Benchmark for C2H4B2O2 (C2/c)

Volume: calculated: r2SCAN+rVV10 11.39 Å³/atom | lab: 12.36 Å³/atom (diffraction)